{"formula": "L10 CuNi", "sg": "P4/mmm, no. 123", "case": "(100) in-plane biaxial strain of +1.5%", "xc": "PET-OMAD-S (machine-learned potential)", "volume [Å³ per atom]": 11.0}
{"formula": "Sc2HgO2Te2", "sg": "R3m", "xc": "PBE+D3(BJ)", "volume [Å³ per atom]": 21.8}
{"formula": "MoB", "sg": "I41/amd", "case": "-0.8% biaxial strain in the (001) plane", "xc": "DFT (LDA)", "volume [Å³ per atom]": 9.9, "observed": "unstrained MoB (I41/amd): volume = 10.23 Å³/atom (diffraction)"}
{"formula": "GaCuCl4", "sg": "P2/m, no. 10", "xc": "r²SCAN+D3(BJ)", "volume [Å³ per atom]": 20.7, "observed": "GaCuCl4 (P-42c): volume = 24.90 Å³/atom (288 K, diffraction)"}
{"formula": "SnGeN2", "sg": "I-42d, no. 122", "xc": "PET-OMat-S (machine-learned potential)", "volume [Å³ per atom]": 14.8}
{"formula": "MoSeTe", "sg": "P-6m2, no. 187", "xc": "PBE+D3(BJ)", "volume [Å³ per atom]": 21.8}
{"formula": "MgZnO2", "sg": "Pmc21", "xc": "DFT-PBEsol", "volume [Å³ per atom]": 11.8}
{"formula": "Sb2InP3", "sg": "P-6m2, no. 187", "xc": "DFT-PBEsol", "volume [Å³ per atom]": 25.9}
{"formula": "Sn2NiCo", "sg": "Pnnm, no. 58", "xc": "PET-OMat-S (machine-learned potential)", "volume [Å³ per atom]": 17.3}
{"formula": "Ta2WMoS8", "sg": "Pmm2", "xc": "DFT (LDA)", "volume [Å³ per atom]": 17.6}
{"formula": "Hf2ZrNbO8", "sg": "Pmm2", "xc": "SevenNet-l3i5 (machine-learned potential)", "volume [Å³ per atom]": 11.4}
{"formula": "Sn3SiC4", "sg": "P-43m, no. 215", "xc": "PET-OMAD-S (machine-learned potential)", "volume [Å³ per atom]": 14.3}
{"formula": "In2SbAs", "sg": "P-4m2, no. 115", "xc": "PBE+D3(BJ)", "volume [Å³ per atom]": 32.1}
{"formula": "Co3Ni2Si10", "sg": "Immm", "case": "-2% biaxial strain in the (100) plane", "xc": "GFN1-xTB (tight binding)", "volume [Å³ per atom]": 13.8}
{"formula": "SnTi2PbS6", "sg": "P4/mmm, no. 123", "xc": "DFT-PBE", "volume [Å³ per atom]": 21.5}
{"formula": "Ni3PtCo3", "sg": "R3m, no. 160", "case": "ε_[0001] = +2%, uniaxial", "xc": "DFT-PBEsol", "volume [Å³ per atom]": 11.4}
{"formula": "CuNaI2", "sg": "P4/mmm, no. 123", "xc": "DFT (LDA)", "volume [Å³ per atom]": 25.3}
{"formula": "Au", "xc": "PET-OMat-S (machine-learned potential)", "volume [Å³ per atom]": 17.9, "observed": "volume = 16.88 Å³/atom (293 K, diffraction)"}
{"formula": "CaBa2TeO6", "sg": "I4/m, no. 87", "xc": "PW91", "volume [Å³ per atom]": 15.2}
{"formula": "CoNi3Si8", "sg": "R-3m", "case": "+2% uniaxial strain along [100]", "xc": "CHGNet 0.3.0 (machine-learned potential)", "volume [Å³ per atom]": 13.1}
{"formula": "CoFe4Mn3", "sg": "C2/m, no. 12", "xc": "DFT-PBEsol", "volume [Å³ per atom]": 10.9}
{"formula": "NbMoS4", "sg": "P-6m2", "case": "-0.75% uniaxial strain along [11-20]", "xc": "PBE+D3(BJ)", "volume [Å³ per atom]": 17.8}
{"formula": "CeO2", "sg": "I41/amd, no. 141", "xc": "DFT-PBEsol", "volume [Å³ per atom]": 17.9, "observed": "CeO2 (Fm-3m): volume = 13.18 Å³/atom (298 K, diffraction)"}
{"formula": "SnCuAg2", "sg": "Pm, no. 6", "xc": "SevenNet-0 (machine-learned potential)", "volume [Å³ per atom]": 17.8}
{"formula": "GeO2", "sg": "Cc, no. 9", "xc": "vdW-DF-cx", "volume [Å³ per atom]": 15.5, "observed": "GeO2 (P42/mnm): volume = 9.26 Å³/atom (diffraction)"}
{"formula": "ZnCdS2", "sg": "P4/mmm", "xc": "PET-MAD-S 1.6 (machine-learned potential)", "volume [Å³ per atom]": 18.4}
{"formula": "ZrSiO4", "sg": "F-43m, no. 216", "case": "at 1.5 gigapascals", "xc": "rigid-ion Morse (force field)", "volume [Å³ per atom]": 24.0, "observed": "ZrSiO4 (I41/amd) at ambient pressure: volume = 10.91 Å³/atom (diffraction)"}
{"formula": "TiCa2SiO6", "sg": "P4/mmm, no. 123", "case": "ε_[110] = -0.5%, uniaxial", "xc": "SevenNet-l3i5+D3(BJ) (machine-learned potential)", "volume [Å³ per atom]": 10.4, "observed": "unstrained TiCa2SiO6 (Fm-3m): volume = 10.17 Å³/atom (diffraction)"}
{"formula": "Ti", "sg": "Fm-3m, no. 225", "xc": "DFT-PBE", "volume [Å³ per atom]": 17.3, "observed": "Ti (P63/mmc): volume = 17.64 Å³/atom (diffraction)"}
{"formula": "HfZrTi2N4", "sg": "Pmmm", "case": "+1.6% biaxial strain in the (010) plane", "xc": "DFT-r2SCAN", "volume [Å³ per atom]": 11.1}
{"formula": "delafossite PdCoO2", "sg": "R-3m", "xc": "DFT-PBE", "volume [Å³ per atom]": 10.5}
{"formula": "rutile (TiO2)", "case": "ε_[001] = +2%, uniaxial", "xc": "DFT-r2SCAN", "volume [Å³ per atom]": 10.5, "observed": "unstrained TiO2 (P42/mnm): volume = 10.39 Å³/atom (diffraction)"}